First-principles data

Sn2ZrSe6, nanosheet / DFT-PBEsol / theoretical band-gap energy 0.23 eV
WSSe in Cm / HSE06@PBE / theoretical band-gap energy 1.34 eV; vs measured: WSSe (P3m1): optical gap = 1.9 eV (film, 1 layer, 0 K, photoluminescence)
ordered Mg0.5Zn0.5O in P3m1 / SCAN / theoretical largest gap near E_F 1.979 eV / theoretical energy gap between occupied and unoccupied states 1.979 eV; vs measured: Mg0.5Zn0.5O (alloy): band gap = 4.5 eV (film)
Mn2Cu2AsSb in P4mm, neutral copper vacancy defect, 24-atom supercell, elemental reference states / DFT (LDA) (remark: not the ground state; doubtful: it includes the strain energy of another functional's geometry) / ΔE_f -0.23 eV
ZnCd4S3Se2 in Cm, sulfur-site arsenic (site 1 of 3), 1-in-9 replacement / DFT-HSE06 (remark: doubtful) / net spin magnetic moment per cell 0.000 Bohr magnetons / maximum local spin moment 0.000 Bohr magnetons
D019 Co3W in P63/mmc / PW91 / net spin moment 0.20 Bohr magnetons per atom
NiO in R-3m, neutral Ni vacancy, 28-atom cell / DFT-PBE / net spin magnetic moment per cell 0.000 Bohr magnetons / maximum local spin moment 1.421 Bohr magnetons
TiGeCSi in P3m1 / MACE-MPA-0 (machine-learned potential) (remark: doubtful: it relaxed to a cell whose proportions differ from the given one's by over 8%) / lowest zone-centre optic mode frequency (negative when imaginary) 107.3 1/cm
Bi2Ca2Sr2O in Imm2, (100) surface, slab thickness = 4.8 Å / PBE+D3 (remark: doubtful: it includes the strain energy of another functional's geometry) / surface energy γ 0.82 J/m²
SnO2 in P42/nmc, neutral Sn interstitial, 24-atom cell / DFT-PBE / theoretical largest gap near E_F 0.243 eV / theoretical energy gap between occupied and unoccupied states 0.000 eV; vs measured: SnO2 (P42/mnm): band gap = 3.6 eV (n-type)
SiC4 in R3m, neutral carbon vacancy defect (site 7 of 8), periodic cell with 40 atoms / rSCAN / theoretical largest gap near E_F 0.234 eV / theoretical energy gap between occupied and unoccupied states 0.000 eV
ZrCl in R-3m / PBE+D3(BJ) / ⟨v_F⟩ 2.336 10⁵ m/s